With the learned potential PET-MAD, at its own relaxed structure and not DFT's, we obtain for Sc₂Se₃ (scandium(III) selenide) in Immm a MLIP-relaxed volume of 24.48 Å³/atom, a MLIP formation energy (MLIP-relaxed structures) of -1.946 eV/atom and a formation energy with respect to competing phases, with relaxations and energies from the same ML interatomic potential of 33 meV atom⁻¹.
With the learned potential PET-MAD, at its own relaxed structure and not DFT's, we obtain for Ta4Sn in R-3m a MLIP-relaxed volume of 18.57 Å³/atom, a MLIP formation energy (MLIP-relaxed structures) of 0.013 eV/atom and a formation energy with respect to competing phases, with relaxations and energies from the same ML interatomic potential of 82 meV atom⁻¹.
With the learned potential PET-OMATPES, at its own relaxed structure and not DFT's, we obtain for EuNi3N3 in P4/mmm a MLIP-relaxed volume of 15.64 Å³/atom, a MLIP formation energy (MLIP-relaxed structures) of -0.278 eV/atom and a formation energy with respect to competing phases, with relaxations and energies from the same ML interatomic potential of 83 meV atom⁻¹.
With the learned potential PET-MAD, at its own relaxed structure and not DFT's, we obtain for HfO2 in P21/m a MLIP-relaxed volume of 11.59 Å³/atom, a MLIP formation energy (MLIP-relaxed structures) of -3.782 eV/atom and a formation energy with respect to competing phases, with relaxations and energies from the same ML interatomic potential of 27 meV atom⁻¹. Measurements on HfO2 (P21/c) find a volume of 11.53 Å³/atom (diffraction). Measurements on HfO2 (monoclinic, P21/c) find a formation enthalpy of -1144.7 kJ/mol (298 K).
Calculations on CuSnP in Pca2₁ with the learned potential PET-MAD, at its own relaxed structure and not DFT's yield a MLIP-relaxed volume of 18.46 Å³/atom, a MLIP formation energy (MLIP-relaxed structures) of 0.080 eV/atom and a formation energy with respect to competing phases, with relaxations and energies from the same ML interatomic potential of 171 meV atom⁻¹.
With the learned potential PET-OMATPES, at its own relaxed structure and not DFT's, we obtain for CrSn₃P₄ in P2₁ a MLIP-relaxed volume of 23.44 Å³/atom, a MLIP formation energy (MLIP-relaxed structures) of -0.159 eV/atom and a formation energy with respect to competing phases, with relaxations and energies from the same ML interatomic potential of 55 meV atom⁻¹.
Calculations on ZrF4 in Fmmm with the learned potential PET-MAD, at its own relaxed structure and not DFT's yield a MLIP-relaxed volume of 12.71 Å³/atom, a MLIP formation energy (MLIP-relaxed structures) of -4.037 eV/atom and a formation energy with respect to competing phases, with relaxations and energies from the same ML interatomic potential of 17 meV atom⁻¹. Experiment gives ZrF4 (P42/m) a volume of 12.04 Å³/atom (293 K, diffraction). Experiment gives ZrF4 (β, monoclinic, C2/c) a formation enthalpy of -456.8 kcal/mol, or -3.962 eV/atom (single crystal, 298.15 K).
Calculations on Fe₂Al in P3̄m1 with the learned potential PET-OMATPES, at its own relaxed structure and not DFT's yield a MLIP-relaxed volume of 12.24 Å³/atom, a MLIP formation energy (MLIP-relaxed structures) of -0.151 eV/atom and a formation energy with respect to competing phases, with relaxations and energies from the same ML interatomic potential of 80 meV atom⁻¹.
Calculations on Ho2Al in I4/mcm with the learned potential PET-OMat, at its own relaxed structure and not DFT's yield a MLIP-relaxed volume of 27.71 Å³/atom, a MLIP formation energy (MLIP-relaxed structures) of -0.200 eV/atom and a formation energy with respect to competing phases, with relaxations and energies from the same ML interatomic potential of 101 meV atom⁻¹.
With the learned potential PET-MAD, at its own relaxed structure and not DFT's, we obtain for BaIrTe₃ in P2₁ a MLIP-relaxed volume of 34.01 Å³/atom, a MLIP formation energy (MLIP-relaxed structures) of -0.844 eV/atom and a formation energy with respect to competing phases, with relaxations and energies from the same ML interatomic potential of 234 meV atom⁻¹.